Computed values

According to mBJ, Ge5N8Si (space group Pm, No. 6) (under uniaxial strain of +1.5% in the [001] direction) (remark: doubtful) has a harmonic average of the effective mass of holes over crystal directions of 5.259 m_0. According to DFT (r2SCAN), AuBiCs2I6 (space group P4/mmm, No. 123) has a heat of formation of -1.02 eV atom⁻¹. According to MACE-MPA-0 (machine-learned potential), GeHfIn4O14Si2 (space group Cm, No. 8) has a heat of formation of -2.31 eV atom⁻¹. At the MACE-MPA-0+D3(BJ) (machine-learned potential) level, cadmium(II) sulfide (space group P63/mmc, No. 194) shows a volume per atom of 20.1 Å^3/atom. In the lab, CdS (F-43m) shows a volume of 24.81 Å³/atom (diffraction). At the DFT (PBEsol) level, an isolated sheet of PtS4Sn (+1% equibiaxial in-plane strain) shows a calculated minimum direct energy gap of 1.732 eV. At the DFT (r2SCAN) level, vanadium(IV) selenide (space group P-3m1, No. 164) shows a net magnetization of 0.00 Bohr magnetons per atom. According to hybrid DFT (HSE06), an isolated sheet of zirconium(IV) selenide has an EA of 4.95 eV. At the DFT (PBE) level, GeHf2Se2Si (space group P-4m2, No. 115) shows a volume per atom of 18.7 Å^3/atom.